## RuTi2 (Cmcm, #63)
DFT-PBEsol results
formation energy: -0.53 eV atom⁻¹

## La2Mg (I4/mmm, #139)
DFT (LDA) results
theoretical band gap: 0.00 eV

## Y2RuMg (P4/mmm)
hybrid DFT (HSE06) results
single-crystal elastic constant C13: 39.81 GPa
single-crystal elastic constant C33: 56.56 GPa
single-crystal elastic constant C44: 39.87 GPa
VRH Poisson's ratio: 0.262
polycrystalline longitudinal elastic wave velocity vl: 4.400 km/s
polycrystalline shear wave velocity: 2.499 km/s

## AgAuMg6 (I4/mmm, #139)
HISS+SOC results
theoretical band gap: 0.00 eV

## AlBAs2 (P-4m2, #115), (001) in-plane biaxial strain of +0.75%
r²SCAN+D3(BJ) results
strain energy: 1.130 meV/atom
average of the two in-plane principal stresses (tension taken as positive): 1.359 GPa

## PdPt3Ag (C2/c)
PET-OMat-S (machine-learned potential) results
formation energy: 0.00 eV atom⁻¹

## AgLiAsCl6 (C2, #5)
DFT (r2SCAN) results
calculated density: 2.855 g/cc
average nearest-neighbour interatomic distance: 2.380 Å
conventional unit cell angle β: 116.6 °
mean distance d_avg of the 6 nearest atoms from the Li site: 2.551 Å

## W5Ta2Ti (I4/mmm, #139)
DFT (r2SCAN) results
ρ(300 K): 9.6 μΩ·cm

## LiKO (Cmce, #64)
DFT (r2SCAN) results
mean atomic volume: 14.5 Å³/atom

## Al5ZrTaTi (P4/mmm, #123)
r²SCAN+rVV10 results
mean density of states in a window of roughly ±0.2 eV centred on EF: 0.379 states/eV per atom

## Ce2N2Te (P-3m1, #164)
MGGAC results
theoretical band gap: 0.55 eV

## Ga5NP4 (I-4, #82)
RS-DDH results
theoretical lowest direct band-gap energy E_dir: 2.162 eV

## Mg2LaZnP3 (P63/mmc)
PET-MAD-S 1.6 (machine-learned potential) results
single-crystal elastic constant C44: 30.17 GPa
VRH Poisson's ratio: 0.238
polycrystalline longitudinal elastic wave velocity vl: 5.637 km/s
polycrystalline shear wave velocity: 3.305 km/s
Debye temperature derived from elastic moduli: 384.8 K

## Tl2SnMg2Te4 (C2/m)
optB88-vdW results
hole effective mass (harmonic mean over directions): 0.308 m_e

## ordered Cs1.5Rb0.5Te (P-4m2, #115), at 0.5 GPa
r²SCAN+D3(BJ)-ATM results
mean atomic volume: 54.8 Å³/atom

## zinc germanium nitride (R-3m, #166)
SevenNet-l3i5 (machine-learned potential) results
formation energy: 0.23 eV atom⁻¹

## NiHf6Ge2 (P-62m, #189)
DFT (r2SCAN) results
mean atomic volume: 18.9 Å³/atom

## CuNi4Sc (F-43m, #216)
hybrid DFT (HSE06) results
theoretical band gap: 0.00 eV

## PtRhRuW (Pmmm, #47)
hybrid DFT (HSE06) results
formation energy: -0.25 eV atom⁻¹

## Mg2PtAg (P4/mmm)
DFT-PBEsol results
ρ(300 K): 5.4 μΩ·cm

## ordered In1.5Ga0.5S1.5Se1.5 (R3, #146), (0001) in-plane biaxial strain of -2%
DFT-PBEsol results
remark: without LO-TO splitting
highest Γ-point phonon frequency: 296 cm⁻¹

## CrB-type titanium monoboride
MS-B86bl results
mean atomic volume: 10.7 Å³/atom
lab value: TiB (Pnma): volume 10.67 Å³/atom (diffraction)

## 2H delafossite copper aluminum oxide, at 12 GPa
DD-RSH-CAM results
theoretical band gap: 4.48 eV

## Ag3Ca2 (P-3m1, #164)
hybrid DFT (HSE06) results
bulk elastic modulus: 29 GPa